Calculated properties

PBEsol gives AlB2P2As (P3m1) a lattice constant a of 3.345 Å, a lattice constant c of 8.980 Å, a density of 3.540 g/cm³, a mean distance to the nearest neighbour of 2.070 Å, a shortest distance from Al to its first shell of neighbours of 2.348 Å and a longest distance from Al to its first shell of neighbours of 2.370 Å. PBEsol gives Zr2LaKO6 (Pmm2) (remark: doubtful) a hole mass (harmonic mean over directions) of 2.056 m_e. PBEsol gives titanium (Fm-3m) a bulk modulus of 114 GPa. When Ti (hcp, P63/mmc) is measured, the bulk modulus is 106 GPa. r²SCAN gives body-centered cubic nickel a net magnetic moment of 0.65 μB per atom. In experiments on Ni (bcc, Im-3m), the saturation moment per atom is 0.52 μB (film under 3.5 nm thick on GaAs(001)). r²SCAN predicts that Ga2AlAs2Sb (Imm2) (-2.25% uniaxial strain along [100]) has a lowest optical phonon at the zone centre (negative if imaginary) of 60.87 cm⁻¹. PBE predicts that ordered Sn0.5Ge0.5Se0.25Te0.75 (Cm) has a volume of 29.5 Å³ per atom. PBE gives Ni3CoSi4 (R3) ((0001)-plane biaxial strain: +1%) a strain normal to the (0001) plane of -0.914 %. revPBE predicts that ordered HfPtS3.5Se0.5 (Cm) (remark: doubtful: it includes the strain energy of another functional's geometry) has a formation energy of -0.82 eV per atom. LDA gives CdPbO2 (C2/m) a calculated smallest direct gap of 1.444 eV. CHGNet 0.3.0+D3(BJ) (machine-learned potential) predicts that tetragonal barium titanate (P4mm) ((001)-plane biaxial strain: -2%) has a volume of 12.9 Å³ per atom. When unstrained BaTiO3 (P4mm) is measured, the volume is 12.81 Å³/atom (298 K, diffraction). LDA predicts that Cu4PtPdCo2 (P4mm) has a density of states within about 0.2 eV of the Fermi level of 0.794 states/eV per atom, a spin polarisation near the Fermi level of -52.31 % and a largest spin moment on one atom of 1.707 μB. PBE+D3(BJ) predicts that ordered In0.5Ga0.5Te (P-6m2) ((0001)-plane biaxial strain: +1.6%) has a strain normal to the (0001) plane of -0.928 %. PET-MAD-S 1.6 (machine-learned potential) gives AuSbTe2 (R3m) ((0001)-plane biaxial strain: -1%) a volume of 27.4 Å³ per atom. PBEsol predicts that ordered Mg0.2Cd0.8O (Cm) (P = 10 GPa) has a longest distance from Mg to its first shell of neighbours of 1.940 Å and a change in volume of -7.606 %. LDA predicts that GaGeSiO6 (P2) ((010)-plane biaxial strain: +0.75%) has a longest distance from Si to its first shell of neighbours of 1.615 Å and a strain normal to the (010) plane of -1.093 %. SevenNet-l3i5 (machine-learned potential) predicts that Hg4ZnSeTe4 (I-4) has a formation energy of -0.24 eV per atom. r²SCAN predicts that Ni7Fe3Mn2 (Fmmm) ((001)-plane biaxial strain: -1%) has a density of states within about 0.4 eV of the Fermi level of 0.632 states/eV per atom, a spin polarisation near the Fermi level of -49.73 % and a largest spin moment on one atom of 3.327 μB. LDA predicts that Cu3Mg2O5 (Imm2) has a density of states within about 0.2 eV of the Fermi level of 0.778 states/eV per atom. PBEsol predicts that VTa3C2N2 (P3m1) has a formation energy of -0.79 eV per atom. PBE gives rutile SnO2 (P42/mnm) (+0.8% uniaxial strain along [001]) a calculated smallest direct gap of 1.016 eV. As measured, unstrained SnO2 (rutile, P42/mnm) has a band gap of 3.7 eV. HSE06@PBE gives IrRuNa4O6 (C2) (uniaxial strain ∥ [100]: +0.5%) a calculated band gap of 0.92 eV. PBE+U gives åkermanite-type CoBa2Ge2O7 a net magnetic moment of 0.00 μB per atom. In the lab, CoBa2Ge2O7 (P-421m) shows a saturation moment per atom of 0.2583 μB (in a saturating field, along c, 0.5 K, pulsed-field magnetization). PBE gives RuWNb2O8 (Cmm2) (+2% (001) biaxial strain, out-of-plane dimension fixed) an energy relative to the unstrained cell of 14.97 meV/atom and a mean in-plane stress, positive in tension of 10.40 GPa. GW (G0W0 from LDA) predicts that ordered Hf0.5Zr0.5O2 (P-4m2) (uniaxially strained by +2.4% along [001], zero transverse strain) has a calculated band gap of 6.17 eV.